Computed values

KCs2F3 [I4/mmm] by r²SCAN -> volume 31 Å³ per atom
MgGaAlSeS2Te [P1], -0.8% biaxial strain in the (001) plane by HSE06 -> volume 25 Å³ per atom
Ag10AuPt [Fmmm, #69], ε_biax = +1.5% in the (100) plane by r²SCAN -> volume 17 Å³ per atom
Al8NP7 [P-4m2, #115] by PET-MAD-S 1.6 (machine-learned potential) -> volume 19 Å³ per atom
HfO2 [Pa-3] by MACE-MPA-0 (machine-learned potential) -> volume 12 Å³ per atom [experiment: HfO2 (P21/c): volume = 11.53 Å³/atom (diffraction)]
Cu3Au-type MgPt3 by PET-MAD-S 1.6 (machine-learned potential) -> volume 15 Å³ per atom [experiment: MgPt3 (P4/mmm): volume = 14.00 Å³/atom (diffraction)]
HfN2OZr [I4mm, #107], P = 6 GPa by r²SCAN -> volume 17 Å³ per atom
AuC2Nb4Si [P-6m2, #187] by r²SCAN -> volume 15 Å³ per atom